Computed values

compound; symmetry; case; functional; remark; result; measured
MgCa2PAs; Cmc2_1, no. 36; +0.8% biaxial strain parallel to (010); r²SCAN; -; calculated band gap 1.7 eV; -
Au3AgNi2; P4/mmm; -; HSE06; doubtful: the cell isn't fully relaxed; formation enthalpy 0.0 eV per atom; -
VMoS2Se2; P3m1, no. 156; -; LDA; -; magnetization M 0.1 Bohr magnetons per atom; -
TiW2C2; Immm; -; HSE06; without LO-TO splitting; highest optical phonon frequency at Γ 731 cm^-1; -
CdSnSe2 (cadmium tin selenide); P4/mmm, no. 123; -; PBEsol; -; density of states within about 0.2 eV of the Fermi energy 0.201 states/eV per atom; -
Mg3Co2Cu intermetallic; Cmmm, no. 65; -; HSE06; -; mean atomic volume 14 Å³ per atom; -
CrAl2ScN (chromium aluminum scandium nitride); P4/mmm, no. 123; using the CrFe2ScN cell parameters; PBEsol; -; "average nearest-neighbor distance ⟨dNN⟩ 2.056 Å; average nearest-neighbor distance at the 2-coordinate Al site 1.895 Å"; -
Cd2MgSeSTe; Cm, no. 8; -; OFR2; doubtful: it includes the strain energy of another functional's geometry; mixing energy relative to MgCd2S2Te and MgCd2Se2Te in the Imm2 structure 0.895 meV/atom; -
TaSiP2; Amm2, no. 38; -; PET-OMAD-S (machine-learned potential); -; mean atomic volume 15 Å³ per atom; -
Rb4LiH5 (rubidium lithium hydride); R-3m, no. 166; -; PBEsol; -; mean atomic volume 22 Å³ per atom; -
MgCdSn2Sb4 (magnesium cadmium tin antimonide); I-4, no. 82; -; r²SCAN; without LO-TO splitting; highest optical phonon frequency at Γ 256 cm^-1; -
full-Heusler AlCo2Mn; -; +1.6% biaxial strain parallel to (001); HSE12s; -; magnetization M 2.0 Bohr magnetons per atom; unstrained AlCo2Mn (L2_1 Heusler, Fm-3m): saturation moment per atom = 1.01 μB
tetragonal MoBaO4; -; under biaxial strain of +1.5% in the (001) plane, other dimensions fixed; vdW-DF; -; "strain energy per atom 3.044 meV/atom; average of the two in-plane principal stresses (tension taken as positive) 1.743 GPa"; -
Nb2ZrTiS4Se4; C2/m; -; optB88-vdW; -; mean atomic volume 22 Å³ per atom; -
Mg2Sn2GeO8; C2; -; r²SCAN; -; "ρ 5.303 g/cm^3; average nearest-neighbor distance ⟨dNN⟩ 1.969 Å; lattice parameter a 10.07 Å; cell length b 5.936 Å; lattice parameter c 5.221 Å; β (conventional cell) 102.3 °"; -
Tl3FBr2; Immm, no. 71; -; PBEsol; -; orientationally averaged effective hole mass (harmonic average) 0.465 m_e; -
Pb4SSe2Te; P-4m2, no. 115; -; GAM; doubtful; "⟨ε∞⟩ 7.788; directionally averaged long-wavelength refractive index 2.791"; -
RbLuTe2 (rubidium lutetium telluride); P6_3/mmc, no. 194; -; r²SCAN; -; formation enthalpy -1.6 eV per atom; -
BaSbAsO6; P312, no. 149; 8 GPa; HSE06; -; relative volume change -6.546 %; -
SrCaO4 (strontium calcium oxide); P2/c, no. 13; -; mTASK; -; electron effective mass 1.48 m_e; -
GaAl2N3 (gallium aluminum nitride); Imm2, no. 44; 3 GPa; PET-MAD-S 1.6 (machine-learned potential); -; "orientation-averaged phonon thermal conductivity at 300 K 116.3 W/(m·K); average lattice thermal conductivity of the isotopically pure crystal at 300 K 122.6 W/(m·K)"; -
As2Se3; Pnma, no. 62; -; MN15; -; calculated band gap 2.3 eV; As2Se3 (P21/c): band gap = 1.99 eV (single crystal, 10 K, electroabsorption)
RbIn4I5 (rubidium indium iodide); I4/m, no. 87; +2.25% biaxial strain parallel to (001); HSE06; -; out-of-plane strain normal to (001) -0.527 %; -
ZnCu2GeTe4; I-4, no. 82; -1% uniaxial deformation along [100]; r²SCAN+D3(BJ)-ATM; -; "strain energy per atom 0.399 meV/atom; uniaxial stress (tension positive) -0.471 GPa"; -